| crystal | space group | system | theory | result | expt. |
|---|---|---|---|---|---|
| Mn3FeNi2 | P4/mmm | - | AM05 | net moment 1.94 μB/atom | - |
| Sr2MnZnO2S2 | Cm | - | PBEsol | net moment 0.00 μB/atom | - |
| TiVGe2Si2 | C2 | - | HSE06 | density of states within about 0.2 eV of the Fermi level 0.254 states/eV per atom | - |
| Be6S5O | P31m | (0001) plane strained biaxially by +0.8% | PBEsol | energy relative to the unstrained cell 1.240 meV/atom; mean in-plane stress, positive in tension 2.021 GPa | - |
| Zn2HgSnS4 | Pmm2 | - | r²SCAN | volume 19.4 Å³/atom | - |
| SbGa3P4 | P3m1 | - | GFN1-xTB (tight binding) | lowest optical phonon at the zone centre (negative if imaginary) -31.60 cm⁻¹ | - |
| ordered Rb0.5K0.5SbS2 | C2 | - | PET-OMat-S+D3(BJ) (machine-learned potential) | bulk modulus 19 GPa | - |
| wolframite-type ScNbO4 | - | uniaxial strain ε = +1% along [001] | AK13 | calculated smallest direct gap 3.774 eV | ScNbO4 (P2/c): optical gap 4.8 eV (from a fit with excitons, not a Tauc plot, at room temperature, by diffuse reflectance, on a powder) |